According to DFT (LDA), Ni₃O (P6₃22) (remark: doubtful) has a volume per atom of 9.6 A^3/atom.

According to DFT-PBEsol, FeB-type manganese monoboride (uniaxial [010] strain of -0.75%) has a volume per atom of 8.1 A^3/atom. When unstrained MnB (Pnma) is measured, the volume is 8.59 Å³/atom (300 K, diffraction).